DFT results

Crystal  Space group  Method  Site-resolved spin magnetic moment of Ir [μ_B]  measured
alpha-IrLi2O3  -  HSEsol  0.57  ordered moment 0.4 μB (for Ir, 5.9 K, neutron powder diffraction)
IrNa2O3  C2/m, No. 12  rev-vdW-DF2  0.45  ordered moment 0.22 μB (single crystal, for Ir, single-crystal neutron diffraction)
CsCl-type IrLu  -  MS2  0.00  -
IrZr  Pm-3m, No. 221  SCAN  0.00  -